DFT results

[DFT (LDA)] Nb2VHfN4 [P2/m, monoclinic], on the lattice of HfTaNb2N4: net spin moment = 0.05 μB/atom
[DFT (PBEsol)] ordered Ba0.5Sr0.5Hf0.5Zr0.5O3 [R-3m, rhombohedral], +2% uniaxial strain along [1-100] (remark: doubtful): orientationally averaged effective hole mass (harmonic average) = 1.201 m₀
[SevenNet-l3i5 (machine-learned potential)] Cu3Au-type Ni3Mn: longitudinal acoustic velocity (polycrystalline average) = 5.681 km/s, polycrystalline shear wave velocity = 2.871 km/s, Debye temperature ΘD from the average sound velocity = 427.2 K
[DFT (PBE)] ordered GaTe0.5Se0.5, two-dimensional crystal (remark: doubtful): conduction band minimum below the vacuum level = 3.97 eV
[DFT (PBEsol)] ordered Sn0.5Ge0.5O2 [P2/c, monoclinic], -3.6% biaxial strain in the (100) plane: ΔE vs. the undeformed cell = 28.35 meV/atom, mean biaxial stress (tension positive) = -12.47 GPa
[DFT (r2SCAN)] scandium aluminate (ScAlO3) [R3c, rhombohedral]: Debye temperature ΘD from the average sound velocity = 803.9 K
[DFT (PBE)] ordered Cd0.5Hg0.5CaS2 [P3m1, trigonal]: Debye temperature ΘD from the average sound velocity = 170.1 K
[DFT (PBEsol)] BiKCl4, two-dimensional crystal: conduction band minimum below the vacuum level = 4.71 eV
[DFT (PBEsol)] fluorite-type CoSi2 [Fm-3m], -1.5% biaxial strain in the (111) plane: atomic volume = 12.3 Å^3/atom; vs experiment: unstrained CoSi2 (Fm-3m): volume 12.87 Å³/atom (diffraction)
[TPSS] Mg3ZnTe4 [P-43m], -2% biaxial strain in the (111) plane: orientationally averaged effective hole mass (harmonic average) = 0.370 m₀, ΔE vs. the undeformed cell = 6.801 meV/atom, mean biaxial stress (tension positive) = -1.413 GPa
[DFT (PBE)] TiCoLi2O4 [P1, triclinic], P1 order (remark: not the ground state): crystal density = 4.235 g cm⁻³, average nearest-neighbor distance = 1.988 angstrom, cell length a = 5.103 angstrom, unit-cell edge length b = 5.891 angstrom, c-axis lattice parameter = 5.912 angstrom
[PET-MAD-S 1.6 (machine-learned potential)] HAlO2 [Pnnm, orthorhombic]: atomic volume = 6.9 Å^3/atom; vs experiment: HAlO2 (Pnma): volume 7.37 Å³/atom (diffraction)
[SevenNet-l3i5 (machine-learned potential)] Sn2PbBaO6 [P4/mmm, tetragonal], +0.5% uniaxial strain along [100]: atomic volume = 14.4 Å^3/atom
[PET-OMat-S (machine-learned potential)] Au2SiS3 [Cc, monoclinic] (remark: without LO-TO splitting): top zone-centre optical mode = 518 1/cm
[DFT (r2SCAN)] AlInZn3O6 [R3m, rhombohedral], -1% biaxial strain in the (0001) plane: cell length a = 3.220 angstrom, c-axis lattice parameter = 41.71 angstrom, crystal density = 5.772 g cm⁻³, average nearest-neighbor distance = 1.950 angstrom, shortest O nearest-neighbour distance = 1.859 angstrom, first-shell O bond distance (max.) = 2.172 angstrom
[MS2] yttrium orthoaluminate (YAlO3) [I4/mcm, tetragonal] (remark: doubtful: it includes the strain energy of another functional's geometry): E_form = -3.53 eV per atom; vs experiment: YAlO3 (perovskite, Pnma): formation enthalpy -1813.4 kJ/mol (298 K)
[DFT (PBE)] HfSi3C2Ge2 [Amm2, orthorhombic]: DOS near EF (about ±0.2 eV) = 0.213 states/eV per atom
[DFT (PBEsol)] HgAg2SiO4 [Pc, monoclinic]: E_form = -1.12 eV per atom
[GLLB-SC] ordered In0.25Ga0.25Al0.5N [Cm, monoclinic]: calculated smallest valence-to-conduction band gap at the same k-point = 2.833 eV
[DFT (PBEsol)] In2Ga3AsN4 [P1], +2.4% uniaxial strain along [001]: ΔE vs. the undeformed cell = 4.568 meV/atom, σ (uniaxial, tension positive) = 4.159 GPa
[SevenNet-0 (machine-learned potential)] HfSiC2 [P6_3mc, hexagonal] (remark: without LO-TO splitting): top zone-centre optical mode = 794 1/cm
[DFT (LDA)] Sr2AsF [P4/mmm, tetragonal] (remark: doubtful): G_Hill = 34.12 GPa, E_VRH = 84.28 GPa, elastic tensor component C11 = 120.1 GPa, elastic tensor component C12 = 46.28 GPa, elastic tensor component C13 = 12.60 GPa, elastic tensor component C33 = 102.1 GPa
[DFT (PBEsol)] ordered Ge0.5Si2.5N4 [Pm, monoclinic], +2.4% biaxial strain in the (010) plane, other dimensions held (remark: doubtful): orientationally averaged effective hole mass (harmonic average) = 1.297 m₀, ΔE vs. the undeformed cell = 20.17 meV/atom
[PBE+D3(BJ)] Zr2S3Se [R3m]: atomic volume = 22.3 Å^3/atom